Computed values

LaScAl2O6 (I-42m)
functional: PBE
remark: without LO-TO splitting
maximum zone-center phonon frequency (no LO-TO splitting): 746 cm^-1

InBSbAs (P3m1, no. 156)
functional: PET-OMat-S (machine-learned potential)
remark: without LO-TO splitting
maximum zone-center phonon frequency (no LO-TO splitting): 551 cm^-1

Sr2HfTiO6 (Pmm2)
functional: PBEsol
remark: without LO-TO splitting
maximum zone-center phonon frequency (no LO-TO splitting): 781 cm^-1

MgGa2O4 (I4/mmm, no. 139)
functional: SevenNet-l3i5 (machine-learned potential)
remark: without LO-TO splitting
maximum zone-center phonon frequency (no LO-TO splitting): 826 cm^-1
experiment: MgGa2O4 (alloy, Fd-3m): highest zone-centre phonon 752.2 cm⁻¹ (Raman)